1. C$_8$H$_8$N$_2$S$_2$ [C2/c, no. 15], 3 GPa: revPBE0 calculated E$_g$ 2.5 eV
2. YScSe$_2$O$_6$F$_2$ [Pm, no. 6], +1.6% biaxial strain parallel to (010), zero out-of-plane strain: r2SCAN calculated E$_g$ 4.2 eV
3. cadmium sulphide [P4$_2$/mnm, no. 136]: DD-r2SCANH calculated E$_g$ 2.7 eV; vs experiment: CdS (phase not stated): band gap 2.42 eV (direct, bulk)
4. RuIrCo [Pmm2, no. 25]: vdW-DF2 calculated E$_g$ 0.0 eV
5. Sn$_4$ZnSeTe$_4$ [R3m, no. 160], lattice fixed to that of Pb$_4$ZnSeTe$_4$: HSEsol (remark: doubtful: a control may not isolate what it is meant to, or may not be quite as described) calculated E$_g$ 0.4 eV
6. scandium monotelluride [P6$_3$/mmc, no. 194], +1% (0001) biaxial strain: HSE06 calculated E$_g$ 0.0 eV
7. VWMnGe [F$\bar{4}$3m, no. 216]: HSE06 (remark: not the ground state; doubtful) calculated E$_g$ 0.0 eV
8. Ni$_3$CuInBi [P3m1, no. 156]: M06-SX calculated E$_g$ 0.0 eV
9. Sc$_4$ZrAg$_5$ [P4/mmm, no. 123]: optB88-vdW calculated E$_g$ 0.0 eV
10. RbCoBiCl6 [P312], no spin: mTASK (remark: doubtful: the cells may be in different spin or electronic states, so their differences needn't come from the stated change) calculated E$_g$ 0.0 eV
11. copper germanium selenide [Cc, no. 9], -1% [100] uniaxial strain: PBEsol calculated E$_g$ 0.0 eV; vs experiment: unstrained Cu2GeSe3 (Cc): band gap 0.81 eV (300 K, optical absorption edge)
12. PbSiGe2 [Amm2], +1.6% uniaxial strain along [100], other dimensions held: HSE06 calculated E$_g$ 0.0 eV
13. Eu$_2$CN$_2$O$_2$ [P$\bar{3}$m1, no. 164]: PBEsol+SOC calculated E$_g$ 0.0 eV
14. Ca$_5$Pb$_4$Al [P4/mmm, no. 123], 0.5 GPa: r2SCAN calculated E$_g$ 0.0 eV
15. rhombohedral Al4C3 [R-3m], +1.2% shear strain between [1-100] and [11-20]: r2SCAN calculated E$_g$ 1.6 eV; vs experiment: unstrained Al4C3 (R-3m): band gap 2.3 eV (single crystal, optical absorption)
16. Ge2Bi2S5 [P-3m1], P-3m1 order with 14% unlike pairs: rev-vdW-DF2 calculated E$_g$ 0.0 eV